Calculated properties

When Fe1 Ni3 Pt4 (I4/mmm) is calculated with r²SCAN+rVV10, the density of states within about 0.4 eV of the Fermi energy is 0.820 states/eV per atom, the spin polarisation of the electronic states near the Fermi level is -59.75 % and the maximum atom-resolved spin moment is 3.451 μ_B.
We ran LDA on C11b Cr<sub>2</sub>Al (I4/mmm) and found that its density of states within about 0.4 eV of the Fermi energy is 0.797 states/eV per atom.
When Pb on the As site in As1 La2 Te1 (R-3m) (dopant: Pb, 25%) is calculated with r2SCAN, the density of states within about 0.4 eV of the Fermi energy is 0.396 states/eV per atom.
When a neutral Nb monovacancy in Nb1 W3 (P4<sub>2</sub>/mmc) (32 atoms/cell) is calculated with HSEsol, the density of states within about 0.4 eV of the Fermi energy is 0.504 states/eV per atom.
When a neutral La monovacancy in In3 Ir1 La3 Sn2 (P31m) (27 atoms/cell) is calculated with HSE06, the density of states within about 0.4 eV of the Fermi energy is 0.285 states/eV per atom.
We ran SG4 on a neutral C vacancy (site 2 of 2) in TaV5C6 (C2/m) (36-atom cell) and found that its density of states within about 0.4 eV of the Fermi energy is 0.544 states/eV per atom.
We ran r2SCAN on Mo1 Te8 Ti1 W2 (P-6m2) and found that its density of states within about 0.4 eV of the Fermi energy is 0.230 states/eV per atom.
We ran HSE06 on a neutral Ti monovacancy in N5 Ti2 V1 Zr2 (R-3m) (40 atoms/cell) and found that its density of states within about 0.4 eV of the Fermi energy is 0.291 states/eV per atom.
We ran HSE06 on Bi2 U1 (P4/nmm) (remark: not the ground state) and found that its density of states within about 0.4 eV of the Fermi energy is 0.346 states/eV per atom, its spin polarisation of the electronic states near the Fermi level is 7.48 % and its maximum atom-resolved spin moment is 2.072 μ_B. Experimentally, it has an ordered moment of 2.1 μB (for U).
We ran PBEsol on a neutral Ge vacancy (site 1 of 3) in Sr2MgPd3Ge4 (P-4m2) (30-atom cell) and found that its density of states within about 0.4 eV of the Fermi energy is 0.500 states/eV per atom.
We ran HSE06 on Sb on the P site (3-fold site) in As3 B2 In3 P2 (Cm) (substitution level 1/6) and found that its density of states within about 0.4 eV of the Fermi energy is 0.012 states/eV per atom.
When Fe3 Ge1 Te2 (P6<sub>3</sub>/mmc) is calculated with r²SCAN+D3(BJ), the density of states within about 0.4 eV of the Fermi energy is 0.498 states/eV per atom, the spin polarisation of the electronic states near the Fermi level is -3.13 % and the maximum atom-resolved spin moment is 2.822 μ_B. Measurements on it find an ordered moment of 1.625 μB (for Fe, saturation moment per Fe at 0 K).